Crystal & Space group & System & Method & Theoretical E$_{gap}$ [eV] & experiment \\
\hline
Bi12SiO20 & I23 & on the r2SCAN structure & HISS & 4.2 & band gap = 3.25 eV (single crystal, spectroscopic ellipsometry) \\